DFT results

Task: estimate the PBEsol result for NaPSeTe in P3m1, trigonal.
Answer: density 3.492 g/cm³, mean distance to the nearest neighbour 2.565 Å, lattice constant a 4.453 Å, lattice constant c 7.214 Å and mean distance from the P site to its 4 nearest neighbours 2.557 Å

Q: What does PBEsol give for CrMnSi2 in Pmn21?
A: The density is 5.858 g/cm³, the mean distance to the nearest neighbour is 2.305 Å, the lattice constant a is 3.892 Å, the lattice constant b is 5.272 Å, the lattice constant c is 4.506 Å and the mean distance from the Cr site to its 15 nearest neighbours is 2.719 Å.

Task: estimate the r²SCAN result for YAl2N3 in P21/m.
Answer: density 4.741 g/cm³, mean distance to the nearest neighbour 2.020 Å, lattice constant a 5.659 Å, lattice constant b 3.047 Å, lattice constant c 7.517 Å and β of the conventional cell 92.56 °

Task: estimate the PBE result for Ta2VN3 in P-6, hexagonal.
Answer: density 11.61 g/cm³, mean distance to the nearest neighbour 2.062 Å, lattice constant a 5.135 Å, lattice constant c 2.848 Å and mean distance from the V site to its 6 nearest neighbours 2.103 Å

Q: What does PBEsol give for LiTlTaP3 in Ama2, orthorhombic?
A: The density is 7.075 g/cm³, the mean distance to the nearest neighbour is 2.510 Å, the lattice constant a is 4.843 Å, the lattice constant b is 6.460 Å, the lattice constant c is 14.56 Å and the mean distance from the Tl site to its 5 nearest neighbours is 2.963 Å.

Q: What does LDA give for ZrNbO4 in P21?
A: The density is 6.283 g/cm³, the mean distance to the nearest neighbour is 2.051 Å, the lattice constant a is 5.027 Å, the lattice constant b is 5.080 Å, the lattice constant c is 5.245 Å and the β of the conventional cell is 101.8 °.

Q: What does PBE give for lanthanum chromite in P6_3/mmc, hexagonal?
A: The density is 5.545 g/cm³, the mean distance to the nearest neighbour is 2.053 Å, the lattice constant a is 3.741 Å, the lattice constant c is 11.81 Å and the shortest distance from Cr to another atom is 1.902 Å.
Experiment gives LaCrO3 (perovskite, Pnma) a density of 6.74 g/cm³.

Task: estimate the PBEsol result for Ga5InAs6 in P3m1, trigonal.
Answer: density 5.296 g/cm³, mean distance to the nearest neighbour 2.473 Å, lattice constant a 4.068 Å, lattice constant c 19.98 Å and mean distance from the In site to its 4 nearest neighbours 2.577 Å

Task: estimate the PBEsol result for LuScTe2 in R-3m, rhombohedral.
Answer: density 7.734 g/cm³, mean distance to the nearest neighbour 2.928 Å, lattice constant a 4.160 Å, lattice constant c 20.42 Å and mean distance from the Lu site to its 6 nearest neighbours 2.975 Å

Q: What does PBE+D3(BJ) give for Bi2Sc2Se3Te3 in Cm, monoclinic?
A: The density is 6.563 g/cm³, the mean distance to the nearest neighbour is 2.801 Å, the lattice constant a is 14.29 Å, the lattice constant b is 3.892 Å, the lattice constant c is 10.27 Å and the β of the conventional cell is 92.33 °.

Q: What does PBEsol give for Lu2GaAlO6 in C2/m, monoclinic?
A: The density is 8.347 g/cm³, the mean distance to the nearest neighbour is 1.970 Å, the lattice constant a is 11.36 Å, the lattice constant b is 3.155 Å, the lattice constant c is 6.032 Å and the β of the conventional cell is 93.03 °.

Task: estimate the PBEsol result for cubic cesium lead fluoride (ε_biax = -0.75% in the (001) plane).
Answer: density 6.019 g/cm³, mean distance to the nearest neighbour 2.586 Å, shortest distance from F to its first shell of neighbours 2.384 Å, longest distance from F to its first shell of neighbours 2.410 Å and strain normal to the (001) plane 0.340 %
In experiments on unstrained CsPbF3 (Pm-3m), the density is 6 g/cm³.

Q: What does PBE give for cubic perovskite barium titanate (ε_biax = +2% in the (001) plane)?
A: The density is 5.778 g/cm³, the mean distance to the nearest neighbour is 2.187 Å, the shortest distance from O to its first shell of neighbours is 1.986 Å, the longest distance from O to its first shell of neighbours is 2.054 Å and the strain normal to the (001) plane is -1.365 %.
In experiments on unstrained BaTiO3 (cubic perovskite, Pm-3m), the density is 6 g/cm³ (approximate).

Q: What does rev-vdW-DF2 give for Ga4C in P-43m, cubic?
A: The density is 5.911 g/cm³, the mean distance to the nearest neighbour is 2.052 Å, the lattice constant a is 4.340 Å and the mean distance from the C site to its 4 nearest neighbours is 2.052 Å.

Task: estimate the PBEsol result for Hf2SiGeO8 in P2/m.
Answer: density 7.708 g/cm³, mean distance to the nearest neighbour 1.891 Å, lattice constant a 4.586 Å, lattice constant b 2.996 Å, lattice constant c 9.185 Å and β of the conventional cell 91.38 °

Task: estimate the PBEsol result for Ba2TiNbO6 in P-3m1, trigonal.
Answer: density 5.748 g/cm³, mean distance to the nearest neighbour 2.189 Å, lattice constant a 5.850 Å, lattice constant c 4.985 Å and mean distance from the O site to its 2 nearest neighbours 2.011 Å

Task: estimate the r²SCAN result for Ba2ZrTiO6 in Fm-3m.
Answer: density 6.150 g/cm³, mean distance to the nearest neighbour 2.183 Å, lattice constant a 8.196 Å and mean distance from the Ba site to its 12 nearest neighbours 2.898 Å

Task: estimate the PBEsol result for β′-TaRu.
Answer: density 15.12 g/cm³, mean distance to the nearest neighbour 2.727 Å, lattice constant a 3.029 Å, lattice constant c 3.376 Å and mean distance from the Ta site to its 14 nearest neighbours 2.906 Å
In the lab, it shows a density of 14.83 g/cm³ (L1_0) and a = 3.053, c = 3.389 Å (diffraction).

Q: What does PBEsol give for Ir4SiGe in P-6m2, hexagonal?
A: The density is 17.34 g/cm³, the mean distance to the nearest neighbour is 2.510 Å, the lattice constant a is 4.194 Å, the lattice constant c is 5.466 Å and the mean distance from the Ir site to its first shell of neighbours is 2.730 Å.

Q: What does PBEsol give for Sr2HfZrO6 in P4/mmm?
A: The density is 6.447 g/cm³, the mean distance to the nearest neighbour is 2.222 Å, the lattice constant a is 4.114 Å, the lattice constant c is 8.231 Å and the mean distance from the Zr site to its 6 nearest neighbours is 2.062 Å.

Q: What does PBEsol give for Mg2SnSiN4 in Ama2, orthorhombic?
A: The density is 4.267 g/cm³, the mean distance to the nearest neighbour is 1.868 Å, the lattice constant a is 6.664 Å, the lattice constant b is 6.683 Å and the lattice constant c is 8.788 Å.

Q: What does PBEsol give for Co in Fm-3m?
A: The density is 9.322 g/cm³, the mean distance to the nearest neighbour is 2.458 Å, the lattice constant a is 3.476 Å and the mean distance from the Co site to its 12 nearest neighbours is 2.458 Å.
In experiments on it, the density is 8.8 g/cm³ (fcc, 298 K) and a = 3.544 Å (fcc, high-temperature phase).

Q: What does PBEsol give for CuCrO2 in C2/m?
A: The density is 5.850 g/cm³, the mean distance to the nearest neighbour is 1.872 Å, the lattice constant a is 4.922 Å, the lattice constant b is 2.956 Å, the lattice constant c is 5.961 Å and the β of the conventional cell is 105.0 °.

Task: estimate the r²SCAN result for K2SnWO6 in Fm-3m, cubic.
Answer: density 6.228 g/cm³, mean distance to the nearest neighbour 2.119 Å, lattice constant a 7.981 Å and mean distance from the K site to its first shell of neighbours 2.823 Å

Q: What does r²SCAN give for orthorhombic SrSnO3 in Pnma (at 2.5 GPa)?
A: The density is 6.433 g/cm³, the mean distance to the nearest neighbour is 2.145 Å and the shortest distance from Sn to another atom is 2.053 Å.
In experiments on SrSnO3 (orthorhombic, Pnma) at ambient pressure, the density is 6.56 g/cm³ (powder, X-ray density).

Task: estimate the PBEsol result for Ni6Ge2Si in P-6.
Answer: density 8.602 g/cm³, mean distance to the nearest neighbour 2.340 Å, lattice constant a 6.473 Å, lattice constant c 2.796 Å and mean distance from the Ni site to its first shell of neighbours 2.515 Å

Q: What does PBEsol give for HfV2TiSi4 in Pmm2 (at 10 GPa)?
A: The density is 6.887 g/cm³, the mean distance to the nearest neighbour is 2.517 Å and the mean distance from the V site to its 12 nearest neighbours is 2.672 Å.

Task: estimate the PBE+D3(BJ) result for WTiS3Se in P3m1, trigonal.
Answer: density 6.088 g/cm³, mean distance to the nearest neighbour 2.430 Å, lattice constant a 3.246 Å, lattice constant c 12.16 Å and mean distance from the Ti site to its 6 nearest neighbours 2.462 Å

Q: What does r²SCAN give for TaNbC2 in P3m1, trigonal?
A: The density is 11.07 g/cm³, the mean distance to the nearest neighbour is 2.235 Å, the lattice constant a is 3.104 Å, the lattice constant c is 16.07 Å and the mean distance from the C site to its 6 nearest neighbours is 2.237 Å.

Task: estimate the PBE result for Pb3Si3Sb8 in Pm, monoclinic.
Answer: density 5.954 g/cm³, mean distance to the nearest neighbour 2.756 Å, lattice constant a 10.52 Å, lattice constant b 3.928 Å, lattice constant c 12.08 Å and β of the conventional cell 110.2 °

Q: What does PBE give for akimotoite (magnesium metasilicate)?
A: The density is 3.655 g/cm³, the mean distance to the nearest neighbour is 1.836 Å, the lattice constant a is 4.796 Å, the lattice constant c is 13.73 Å and the mean distance from the Si site to its 3 nearest neighbours is 1.792 Å.
In experiments on it, the density is 3.81 g/cm³ (ilmenite, from X-ray cell) and a = 4.728, c = 13.559 Å (ilmenite type).

Q: What does PBE give for In3AlN3As in Pm, monoclinic?
A: The density is 5.819 g/cm³, the mean distance to the nearest neighbour is 2.115 Å, the lattice constant a is 5.936 Å, the lattice constant b is 3.701 Å, the lattice constant c is 6.346 Å and the β of the conventional cell is 91.65 °.